{"formula": "triclinic C5H5N3O", "sg": "P-1", "case": "6 GPa", "xc": "MACE-MPA-0+D3(BJ) (machine-learned potential)", "average volume per atom [Å³ per atom]": 8.0, "measured": "C5H5N3O (P-1) at ambient pressure: volume 9.62 Å³/atom (122 K, diffraction)"}
{"formula": "trigonal Ag8Li", "sg": "P-3m1", "case": "uniaxial [0001] strain of -2.25%", "xc": "r2SCAN", "average volume per atom [Å³ per atom]": 16.9}
{"formula": "monoclinic Au2SiTe3", "sg": "Cm", "xc": "PBEsol", "average volume per atom [Å³ per atom]": 29.3}
{"formula": "cubic BaCaRuBO6", "sg": "F-43m", "xc": "PBEsol", "remark": "not the ground state; doubtful", "average volume per atom [Å³ per atom]": 10.3}
{"formula": "tetragonal CrPd2Ag", "sg": "P4/mmm", "case": "4 GPa", "xc": "PBEsol", "average volume per atom [Å³ per atom]": 14.4}
{"formula": "tetragonal Co5AlCu", "sg": "I4mm", "case": "(001) biaxial strain, ε = +0.8%", "xc": "HSE06", "remark": "doubtful: the cell isn't fully relaxed", "average volume per atom [Å³ per atom]": 12.1}
{"formula": "hexagonal Y3FeIn5", "sg": "P-62m", "xc": "PBEsol", "remark": "not the ground state", "average volume per atom [Å³ per atom]": 23.0}
{"formula": "rhombohedral In3GaN4", "sg": "R-3m", "xc": "HSE06", "average volume per atom [Å³ per atom]": 11.7}
{"formula": "Pt3Se", "sg": "Cmcm", "case": "at 12 GPa", "xc": "PET-OMAD-S (machine-learned potential)", "average volume per atom [Å³ per atom]": 15.2}
{"formula": "BaLu2PdO5", "sg": "P4/mbm", "xc": "HSE06", "average volume per atom [Å³ per atom]": 13.4}
{"formula": "monoclinic PbSnZnSe3", "sg": "P21/m", "xc": "r2SCAN", "average volume per atom [Å³ per atom]": 29.1}
{"formula": "monoclinic Y6As2Sb3Bi", "sg": "C2/m", "xc": "MACE-MPA-0 (machine-learned potential)", "average volume per atom [Å³ per atom]": 28.6}
{"formula": "GaAl4N2P3", "sg": "I-4m2", "case": "+1% uniaxial strain along [001]", "xc": "TM", "average volume per atom [Å³ per atom]": 15.6}
{"formula": "triclinic C8H14O6Te2", "sg": "P-1", "xc": "rVV10", "average volume per atom [Å³ per atom]": 9.5}
{"formula": "BaLaMn2S5", "sg": "P4/mmm", "xc": "MACE-MPA-0 (machine-learned potential)", "average volume per atom [Å³ per atom]": 23.1}
{"formula": "hexagonal TaSe2", "sg": "P-6m2", "case": "(0001) biaxial strain, ε = +4.5%", "xc": "rev-vdW-DF2", "average volume per atom [Å³ per atom]": 23.3, "measured": "unstrained TaSe2 (P63/mmc): volume 21.67 Å³/atom (diffraction)"}
{"formula": "rhombohedral LiYTi2O6", "sg": "R3", "xc": "r2SCAN", "average volume per atom [Å³ per atom]": 10.9}
{"formula": "rhombohedral Ga7P2N2Sb3", "sg": "R3m", "xc": "PET-OMat-S (machine-learned potential)", "average volume per atom [Å³ per atom]": 21.7}
{"formula": "cubic MnZn3Pt12", "sg": "Im-3m", "xc": "PBEsol", "average volume per atom [Å³ per atom]": 14.5}
{"formula": "monoclinic CdSbI", "sg": "P21/m", "xc": "LDA", "average volume per atom [Å³ per atom]": 36.6}
{"formula": "monoclinic Co3Ag4Cu", "sg": "P2/m", "xc": "r2SCAN", "average volume per atom [Å³ per atom]": 14.5}
{"formula": "orthorhombic KNbS3", "sg": "Amm2", "xc": "PET-OMAD-S (machine-learned potential)", "average volume per atom [Å³ per atom]": 23.0}
{"formula": "tetragonal KCuH3", "sg": "I4/mmm", "xc": "MS1", "average volume per atom [Å³ per atom]": 12.5}
{"formula": "Ca2Ga2O5", "sg": "Ima2", "case": "+1% biaxial strain in the (001) plane", "xc": "PBEsol", "average volume per atom [Å³ per atom]": 12.2}